Calculated properties

Compound & Symmetry & Case & measured & Theory & Remark & Result \\
\hline
Al$_2$BaS$_4$ & I422, No. 97 & - & - & HISS & without LO-TO splitting & highest zone-center phonon 531 cm-1 \\
ZnTi$_4$ & I4/mmm, No. 139 & -1.2% biaxial strain in the (100) plane & - & DFT-LDA & - & density of states within about 0.2 eV of the Fermi level 1.328 states/eV per atom \\
Sn$_4$SrSe$_5$ & Immm, No. 71 & -3% uniaxial strain along [010] & - & PET-OMAD-S (machine-learned potential) & - & volume 26.5 Å³/atom \\
V$_2$Hf$_4$CN & P$\bar{3}$m1, No. 164 & - & - & MACE-MPA-0 (machine-learned potential) & - & volume 15.8 Å³/atom \\
Na3CdH5 & I4/mcm & - & - & DFT (PBEsol) & - & volume 13.5 Å³/atom \\
Ca$_3$S$_2$Se & P$\bar{3}$m1, No. 164 & -2.4% biaxial strain in the (10-10) plane & - & r2SCAN meta-GGA & without LO-TO splitting & highest zone-center phonon 321 cm-1 \\
ZnAg$_2$Sr & R3m, No. 160 & - & - & HSE06 hybrid DFT & - & density of states within about 0.2 eV of the Fermi level 0.382 states/eV per atom; mean Fermi velocity 8.961 10⁵ m/s \\
Hf2TiCN2 & I4/mmm & - & - & DFT-LDA & doubtful: it includes the strain energy of another functional's geometry & formation energy -1.80 eV/atom \\
RhScAl2S6 & R-3 & - & - & WC & - & formation energy -1.11 eV/atom \\
Ga$_4$InCuO$_8$ & F$\bar{4}$3m, No. 216 & - & - & DFT (PBEsol) & - & formation energy -1.67 eV/atom \\
BiKCsF$_6$ & P3m1, No. 156 & - & - & DFT (PBEsol) & - & volume 18.6 Å³/atom \\
TaNbMoRh & P4mm & - & - & HSE06 hybrid DFT & - & lowest optical phonon at the zone centre (negative if imaginary) 116.0 cm⁻¹ \\
YLaMg & I4mm, No. 107 & - & - & HSE06 hybrid DFT & - & mean Fermi velocity 2.174 10⁵ m/s \\
ordered In$_{0.5}$Ga$_{0.5}$S & I4/mcm, No. 140 & - & - & HSE06 hybrid DFT & - & electron effective mass 0.24 m_e \\
Li$_5$NaBr$_2$I$_4$ & Cmmm, No. 65 & - & - & DFT (PBEsol) & doubtful: the cell and its end members may not have kept one structure & energy of mixing from Na3BrI2 and Li3BrI2 in the I4/mmm structure 3.969 meV/atom \\
ordered HgS$_{0.25}$Te$_{0.25}$Se$_{0.5}$ & Cm, No. 8 & - & - & Stillinger-Weber (force field) & - & volume 28.6 Å³/atom \\
ordered MgS$_{0.5}$Te$_{0.5}$ & R$\bar{3}$m, No. 166 & - & - & LC-ωPBE & - & calculated smallest direct gap 6.550 eV \\
ordered Cd$_{0.5}$Zn$_{0.5}$S$_{0.75}$Se$_{0.25}$ & Pmm2, No. 25 & - & - & HSE06 hybrid DFT & - & calculated band gap 2.23 eV \\
Pt$_2$RhSc & P4/mmm, No. 123 & - & - & N12-SX & - & calculated band gap 0.00 eV \\
ThCr2Si2-type Co$_2$SrSi$_2$ & I4/mmm, No. 139 & - & - & rSCAN & - & density of states within about 0.2 eV of the Fermi level 0.347 states/eV per atom \\
GaNbO4 & I-4 & -1% uniaxial strain along [110] & unstrained GaNbO4 (C2): volume = 12.59 Å³/atom (diffraction) & PET-OMAD-S (machine-learned potential) & - & volume 25.0 Å³/atom \\
PdRuAs & P4/nmm, No. 129 & - & - & DFT-LDA & - & density of states within about 0.2 eV of the Fermi level 1.192 states/eV per atom \\
Mg$_3$CaGe$_8$ & R$\bar{3}$m, No. 166 & - & - & HSE06 hybrid DFT & - & formation energy -0.14 eV/atom \\
Ge$_4$SnSi$_2$C & Pm, No. 6 & - & - & MS-B86bl & doubtful: it includes the strain energy of another functional's geometry & energy of mixing from Ge4Si3C and Ge4Sn3C in the Pm structure 86.23 meV/atom \\
Sc3Zn2In & P4/mmm & - & - & DFT (PBEsol) & without LO-TO splitting & highest zone-center phonon 220 cm-1 \\
RhFeBaP$_2$ & I$\bar{4}$m2, No. 119 & +1% uniaxial strain along [001] & - & DFT (PBEsol) & - & density of states within about 0.2 eV of the Fermi level 0.444 states/eV per atom; energy relative to the unstrained cell 0.607 meV/atom; uniaxial stress, positive in tension 1.036 GPa \\
AgCs2AlF6 & Fm-3m & - & - & r2SCAN meta-GGA & - & lowest optical phonon at the zone centre (negative if imaginary) 79.05 cm⁻¹; mean lattice thermal conductivity at 300 K 1.873 W/(m K); mean lattice thermal conductivity at 300 K with a single isotope of each element 1.874 W/(m K) \\
BeZn3O4 & P-4m2 & - & - & DFT (PBEsol) & without LO-TO splitting & highest zone-center phonon 759 cm-1 \\
NbTiSr$_2$O$_6$ & I4/m, No. 87 & +2% uniaxial strain along [110] & - & DFT (PBEsol) & - & volume 12.5 Å³/atom \\
Co$_2$BaC$_2$ & I4/mmm, No. 139 & - & - & PET-OMat-S (machine-learned potential) & - & formation energy -0.02 eV/atom \\
Pt6Al2B & Fm-3m & - & - & rev-vdW-DF2 & - & density of states within about 0.2 eV of the Fermi level 0.474 states/eV per atom \\
Co3In2B2 & Cmmm & - & - & DFT (PBEsol) & - & bulk modulus 174 GPa \\